Computed values

K2NaNbO8 (I-42m) by PBEsol -> theoretical band gap 2.78 eV
RhCu2In (Cmmm) by HISS -> theoretical band gap 0.00 eV
In2Ga3P3As2 (R3m) by HSE06 -> theoretical band gap 0.96 eV
copper tantalum selenide (P-43m) by evGW@r2SCAN -> theoretical band gap 0.80 eV [experimental value: band gap 2.35 eV (sulvanite)]
Na2Ga2O2SSe (Pm), under biaxial strain of -1% in the (001) plane by r2SCAN -> theoretical band gap 2.93 eV
IrNiCu (I4mm), lattice fixed to that of CoNiCu by HISS -> theoretical band gap 0.00 eV
Be2CdZn2S5 (R3m), at 4 GPa by mBJ -> theoretical band gap 3.33 eV
CaIrSi3 (I4mm) by PBEsol+U+SOC -> theoretical band gap 0.00 eV [experimental value: band gap 0 eV (a metal, no gap)]
NbAgCu4 (F-43m) by HSE06 -> theoretical band gap 0.00 eV
Ta2Se3 (P21/m), under biaxial strain of -2% in the (010) plane by r2SCAN+SOC -> theoretical band gap 0.00 eV
Ti2VAu (P4/mmm) by HSE06 -> theoretical band gap 0.00 eV
LaBi2O4Br (P4/mmm) by rev-vdW-DF2 -> theoretical band gap 1.12 eV
rhombohedral Ba2BiSbO6 by HSE06 -> theoretical band gap 2.92 eV
In4Al2PSb5 (P3m1) by TASK -> theoretical band gap 0.40 eV
PbHgSnS3 (P3m1) by PBEsol -> theoretical band gap 0.00 eV
BaTiNb2O8 (P-3m1), +3% uniaxial strain along [11-20] by HSE06 -> theoretical band gap 4.49 eV